Computed values

Crystal; Space group; System; Theory; Remark; Volume [Å³/atom]; measured
Ga3B3As4P2; P3m1; -; DFT-r2SCAN; -; 17.3; -
Pt2SnSeS2; C2/m; -; PET-OMat-S (machine-learned potential); -; 21.4; -
chalcopyrite MgSiP2; I-42d; -4.5% uniaxial strain parallel to [110]; PET-OMat-S (machine-learned potential); -; 20.9; unstrained MgSiP2 (I-42d): volume 20.65 Å³/atom (diffraction)
TaWNiAl; F-43m; -; rMS-RPBEl; -; 14.8; -
ScIn3AlN5; R3m; -; DFT-HSE06; -; 14.2; -
Al6Cu2AgNi; P3m1; -; DFT-HSE06; -; 15.1; -
Mn4C; Pm-3m; -; DFT-PBEsol; doubtful; 10.3; -
BaSb5O8; P4/m; -; r2SCAN-L; -; 17.0; -
MoLaN3; Ama2; -; WC; -; 16.2; -
Co4NiCu3; R-3m; at 5 GPa; PET-OMat-S (machine-learned potential); -; 10.9; -
Pd5Mn; Amm2; -; PET-OMat-S (machine-learned potential); -; 15.2; -
Zr6N; P-31m; +1% uniaxial strain parallel to [11-20]; DFT-PBEsol; -; 20.0; -